Calculated properties

## AlB2-type NbB2 (P6/mmm)
r2SCAN results
computed band gap: 0.0 eV
observed: band gap = 0 eV (AlB2 type, a metal, no gap)

## orthorhombic ordered PbS0.5Se0.5 (Amm2)
LDA results
computed band gap: 0.6 eV
observed: PbS0.5Se0.5 (alloy, Fm-3m): band gap = 0.33 eV (300 K)